[BEEF-vdW] Co2La2Mg (space group Cmmm, #65) (remark: doubtful: it includes the strain energy of another functional's geometry): heat of formation = -0.08 eV atom⁻¹
[DFT (PBEsol)] AgIn5Ni3 (space group I-4m2, #119), in the unit cell of Au3AgIn5: average DOS within approximately ±0.2 eV of the Fermi level = 0.608 states/eV per atom
[PET-OMat-S (machine-learned potential)] NiCo3B2 (space group Fmm2) (remark: without LO-TO splitting): ω_max(Γ) = 510 cm^-1
[r2SCAN+D3(BJ)] C5H8BrIN2OSe (space group P-1, #2): crystal density = 2.620 g cm⁻³, average distance from each atom to its closest neighbor = 1.322 Å, lattice constant a = 7.849 Å, b lattice parameter = 8.715 Å, c lattice constant = 9.290 Å, average first-shell bond length around the Se site = 1.850 Å
[r2SCAN meta-GGA] Cs2I6InLa (space group P4/mmm, #123): crystal density = 3.914 g cm⁻³, average distance from each atom to its closest neighbor = 3.344 Å, lattice constant a = 6.436 Å, c lattice constant = 13.12 Å, average distance from the La site to its 6 nearest neighbors = 3.179 Å
[HSE06 hybrid DFT] AuGaNiPt (space group P4/nmm, #129): volume = 14.3 Å³/atom
[PET-OMat-S (machine-learned potential)] Cu3MnSe2S2 (space group Cmm2): lowest zone-centre optic mode frequency (negative when imaginary) = 65.16 cm^-1
[r2SCAN+D3(BJ)] S2Se4SnTa2 (space group P3m1, #156): average DOS within approximately ±0.2 eV of the Fermi level = 0.529 states/eV per atom
[HSE06 hybrid DFT] Na2ZnSiTe4 (space group I-4), at 2 GPa (remark: doubtful: it relaxed to a cell whose proportions differ from the given one's by over 8%): volume = 30.2 Å³/atom
[PBEsol+DMFT] InMnPtTi (space group F-43m, #216), in the unit cell of TiMnPtAl: largest long-lived d-shell local moment in the paramagnetic state = 0.369 μ_B, largest instantaneous d-shell magnetic moment = 1.865 μ_B, quasiparticle mass enhancement factor m*/mb = 1.501
[DFT (PBEsol)] FeMo4W5 (space group P4/mmm, #123): average DOS within approximately ±0.2 eV of the Fermi level = 0.603 states/eV per atom, DOS spin polarization near EF = 0.06 %, largest atomic spin magnetic moment = 1.915 μ_B
[DFT-LDA] LiVPtZn (space group F-43m): heat of formation = -0.39 eV atom⁻¹
[r2SCAN meta-GGA] Ag2Ga2Y (space group I4/mmm, #139), pressure: 7.5 GPa: volumetric change = -6.706 %
[OFR2] delafossite CuO2Y (space group R-3m, #166), (0001) biaxial strain, ε = +1%: calculated Eg^dir = 2.752 eV
[MVS] CrPd9Ta2 (space group P4/mmm, #123): net spin moment = 0.36 μ_B/atom
[r2SCAN meta-GGA] FO4SeTl3 (space group I4/mcm, #140), ε_[001] = +2.4%, uniaxial: lattice constant a = 7.477 Å, c lattice constant = 12.12 Å, crystal density = 7.601 g cm⁻³, average distance from each atom to its closest neighbor = 2.163 Å, minimum first-shell coordination distance d_min of O = 1.662 Å, longest O–X distance (X = first-shell neighbor) = 1.662 Å
[optB86b-vdW] Li7Mn5O12 (space group P2/m, #10), (100) biaxial strain, ε = -3%: net spin moment = 0.50 μ_B/atom
[mBEEF] CoH6Rb3 (space group Fm-3m, #225): CBM effective mass = 0.77 m₀
[SCAN+rVV10] Nb7C2N5 (space group Immm), -1% biaxial strain in the (010) plane: average DOS within approximately ±0.4 eV of the Fermi level = 0.413 states/eV per atom
[r2SCAN+D3(BJ)] C4N5S3 (space group P-1, #2), pressure: 6 GPa: lattice constant a = 3.859 Å, b lattice parameter = 7.978 Å, c lattice constant = 9.355 Å, crystal density = 2.642 g cm⁻³, average distance from each atom to its closest neighbor = 1.423 Å, minimum first-shell coordination distance d_min of S = 1.612 Å [experimental value: C4N5S3 (P-1): a = 4.446, b = 8.407, c = 9.671 Å (single crystal, 293 K, single-crystal X-ray diffraction, on the paper's own axes)]
[PBEsol+DMFT] Ru5NiSi6 (space group C2/m), +1% uniaxial strain along [010]: largest long-lived d-shell local moment in the paramagnetic state = 0.129 μ_B, largest instantaneous d-shell magnetic moment = 1.405 μ_B, quasiparticle mass enhancement factor m*/mb = 1.145
[BEEF-vdW] CrFe2Ru (space group P4/mmm, #123), ε_[110] = +1.6%, uniaxial (remark: doubtful): net spin moment = 0.64 μ_B/atom
[DFT (PBEsol)] Co5Mo2Ni4W (space group Pmm2, #25), pressure: 2 GPa: average DOS within approximately ±0.4 eV of the Fermi level = 1.119 states/eV per atom
[rev-vdW-DF2] Au3Lu2Y (space group P4/mmm, #123): calculated Eg = 0.00 eV